First-principles data

WMo3Se2Te6 [Cm], -1.5% uniaxial strain along [010], other dimensions held by rev-vdW-DF2 -> hole effective mass (harmonic mean over directions) 2.523 m_e, E_strained − E_unstrained 2.578 meV atom⁻¹, uniaxial stress (tension positive) -2.211 GPa
Ga2BiBr [No. 187] by PET-OMAD-S (machine-learned potential) (remark: doubtful: it includes the strain energy of another functional's geometry) -> ΔHf -0.11 eV/atom
PbCl2 [No. 156] by rVV10 -> elastic stiffness constant C33 17.86 GPa, elastic stiffness constant C44 11.21 GPa, νH 0.336; vs lab value: PbCl2 (orthorhombic, Pnma): Poisson's ratio = 0.342 (298 K, Hill average of single-crystal constants, Brillouin scattering elastic constants)
InAlN2 [P3m1] by PBE0 -> calculated bandgap energy 2.32 eV; vs lab value: Al0.5In0.5N (alloy, wurtzite, P63mc): optical gap = 2.56 eV (film, sputtered on sapphire, degenerate n-type 10^20-10^21 cm-3, Burstein-Moss shifted)
ordered NiGe0.25Si0.75 [No. 6], under uniaxial strain of -1% in the [010] direction by GGA-PBEsol -> distance from Ge to its farthest first-shell neighbor 2.715 Å, average strain perpendicular to the loading direction 0.433 %
SiC [No. 160] by GGA-PBEsol -> minimum optical phonon frequency ω_min at the Γ point (imaginary modes negative) 103.7 cm^-1
zinc-blende SiGe [F-43m], +1.6% biaxial strain in the (001) plane by GGA-PBEsol -> E_strained − E_unstrained 4.814 meV atom⁻¹, average in-plane stress (σxx + σyy)/2 (tensile > 0) 2.287 GPa
cubic HgTe [No. 216] by PET-OMat-S (machine-learned potential) -> mean atomic volume 37.1 Å³ per atom; vs lab value: volume = 33.85 Å³/atom (diffraction)
WPtS2Se2 [No. 12], P = 3 GPa by r²SCAN -> electronic DOS in a window of about ±0.2 eV centered on the Fermi energy 0.426 states/eV per atom
TaMo3S8 [P-6m2] by GFN1-xTB (tight binding) (remark: without LO-TO splitting) -> highest phonon wavenumber at q = 0 (without LO–TO splitting) 407 cm^-1
Co2PtPd [No. 99], -1.2% biaxial strain parallel to (110) by GGA-PBE -> electronic DOS in a window of about ±0.4 eV centered on the Fermi energy 1.220 states/eV per atom, spin polarization ratio near the Fermi energy -67.54 %, largest local spin magnetic moment μ_spin 1.950 μB, average in-plane stress (σxx + σyy)/2 (tensile > 0) -3.317 GPa
ZnSiO3 [No. 155], under uniaxial strain of +1.2% in the [0001] direction by GGA-PBE -> electron effective mass 0.30 m_e
W7CrN8 [No. 156] by SevenNet-l3i5 (machine-learned potential) -> minimum optical phonon frequency ω_min at the Γ point (imaginary modes negative) 55.23 cm^-1
Hf3TiO8 [Cmmm], on the lattice of Hf3ZrO8 by SevenNet-l3i5 (machine-learned potential) (remark: without LO-TO splitting) -> highest phonon wavenumber at q = 0 (without LO–TO splitting) 648 cm^-1
Cu3Ni [No. 139], uniaxial ε_[100] = +2%, ε⊥ = 0 by GGA-PBEsol (remark: doubtful: the average over energy may be far from the value at the Fermi level itself, and can even change the other way) -> electronic DOS in a window of about ±0.2 eV centered on the Fermi energy 0.462 states/eV per atom
BaTiO3 [Amm2], -1.2% biaxial strain in the (100) plane by GGA-PBE (remark: without LO-TO splitting) -> highest phonon wavenumber at q = 0 (without LO–TO splitting) 536 cm^-1; vs lab value: unstrained BaTiO3 (Amm2): highest zone-centre phonon = 532 cm⁻¹ (Raman scattering)